compound & symmetry & theory & remark & calculated energy gap [eV] & expt. \\
\hline
In6S7 & P21/m & HSE & - & 0.69 & band gap 0.75 eV (intrinsic dark conductivity) \\
As1 Ga1 N4 Zn2 & Pmn2$_1$, #31 & G0W0 with spin-orbit coupling & - & 2.99 & - \\
S1 Sc2 Se2 & C2/m, #12 & G0W0 with spin-orbit coupling & - & 1.87 & - \\
La-Ir-Ag compound La$_6$Ir$_3$Ag & P2$_1$/m, #11 & r²SCAN & - & 0.00 & - \\
titanium molybdenum carbide TiMo$_2$C$_2$ & C2/c, #15 & r2SCAN+rVV10 & - & 0.00 & - \\
lithium indium aluminum sulfide LiInAl$_4$S$_8$ & F-43m, #216 & r²SCAN & - & 2.01 & - \\
cupromolybdite (Cu$_3$Mo$_2$O$_9$) & - & HSE & - & 3.45 & - \\
HfGe2F8 & C2/m & r2SCAN+rVV10 & - & 5.19 & - \\
alpha-dysprosium(III) sulfide & - & HSE & 4f levels left out & 1.48 & band gap 1.77 eV (orthorhombic) \\
V-W-Os compound V$_2$WOs & Fm-3m, #225 & r²SCAN & - & 0.00 & - \\
Bi3 Br2 Na1 O4 & Amm2, #38 & HSE & - & 3.20 & - \\
Bi2SbSe3 & P-3m1 & HSE & - & 0.00 & - \\